{"compound": "Co2 Ir1 Rh1", "space_group": "R3̄m", "method": "PBE", "density of states within about 0.2 eV of the Fermi level [states/eV per atom]": 1.441, "mean Fermi velocity [10⁵ m/s]": 3.514, "spin polarisation near the Fermi level [%]": -13.55, "largest spin moment on one atom [μB]": 1.569}
{"compound": "Mn2 Pd5 Pt1", "space_group": "P4/mmm", "system": "on the lattice of Mn2PtNi5", "method": "rSCAN", "density of states within about 0.2 eV of the Fermi level [states/eV per atom]": 0.705, "spin polarisation near the Fermi level [%]": -4.40, "largest spin moment on one atom [μB]": 3.777}
{"compound": "ordered Cs₀.₅Rb₀.₅", "space_group": "P4/mmm", "method": "PW91", "density of states within about 0.2 eV of the Fermi level [states/eV per atom]": 0.985, "mean Fermi velocity [10⁵ m/s]": 4.525}
{"compound": "Nb1 Si6 Ta2", "space_group": "C222", "system": "+1% biaxial strain in the (001) plane", "method": "PBE", "remark": "doubtful: the average over energy may be far from the value at the Fermi level itself, and can even change the other way", "density of states within about 0.2 eV of the Fermi level [states/eV per atom]": 0.361}
{"compound": "Cl2 Cu1", "space_group": "P3̄m1", "method": "LDA", "density of states within about 0.2 eV of the Fermi level [states/eV per atom]": 1.184, "mean Fermi velocity [10⁵ m/s]": 1.379, "spin polarisation near the Fermi level [%]": -87.81, "largest spin moment on one atom [μB]": 0.497, "experiment": "Cl2 Cu1 (monoclinic layered, C2/m): ordered moment 0.5 μB (for Cu, 2 K, neutron powder diffraction)"}
{"compound": "Ni1 Si1 V1", "space_group": "F4̄3m", "method": "PBE", "density of states within about 0.2 eV of the Fermi level [states/eV per atom]": 1.325, "spin polarisation near the Fermi level [%]": 83.51, "largest spin moment on one atom [μB]": 0.817}
{"compound": "Sn1 Te2", "space_group": "P3̄m1", "method": "rev-vdW-DF2", "density of states within about 0.2 eV of the Fermi level [states/eV per atom]": 0.612, "mean Fermi velocity [10⁵ m/s]": 8.613}
{"compound": "Mo2 Si4 Ti1 Zr1", "space_group": "Pmm2", "method": "r²SCAN", "density of states within about 0.2 eV of the Fermi level [states/eV per atom]": 0.565}
{"compound": "beta-MnB", "method": "r²SCAN", "density of states within about 0.2 eV of the Fermi level [states/eV per atom]": 0.214, "spin polarisation near the Fermi level [%]": -7.38, "largest spin moment on one atom [μB]": 2.213}
{"compound": "Ag1 Hg2 In1 Y4", "space_group": "R3̄m", "system": "+1.12% shear strain between [0001] and [11-20]", "method": "optB88-vdW", "density of states within about 0.2 eV of the Fermi level [states/eV per atom]": 1.072}
{"compound": "Fe2 La1 O6 Sr1", "space_group": "P4/mmm", "system": "no spin", "method": "r²SCAN", "density of states within about 0.2 eV of the Fermi level [states/eV per atom]": 1.330}
{"compound": "O6 Pb2 Ru1 Sn1", "space_group": "I4/m", "method": "r²SCAN", "density of states within about 0.2 eV of the Fermi level [states/eV per atom]": 0.355, "spin polarisation near the Fermi level [%]": -98.54, "largest spin moment on one atom [μB]": 1.429}
{"compound": "Ga1 In1 N1 Sb1", "space_group": "R3m", "method": "PBE", "density of states within about 0.2 eV of the Fermi level [states/eV per atom]": 0.239}
{"compound": "ZrTiGe2", "space_group": "R-3m", "method": "PBE", "density of states within about 0.2 eV of the Fermi level [states/eV per atom]": 0.271}
{"compound": "O3 Ti1 Y1", "space_group": "Pm3̄m", "method": "PBEsol", "density of states within about 0.2 eV of the Fermi level [states/eV per atom]": 0.365, "shear modulus (Hill average) [GPa]": 63.76, "Young's modulus (Hill average) [GPa]": 173.3, "elastic constant C11 [GPa]": 380.3, "elastic constant C12 [GPa]": 117.3, "elastic constant C44 [GPa]": 37.45}
{"compound": "Cl3 P1 Sc2", "space_group": "P4/mmm", "method": "revPBE", "density of states within about 0.2 eV of the Fermi level [states/eV per atom]": 0.345}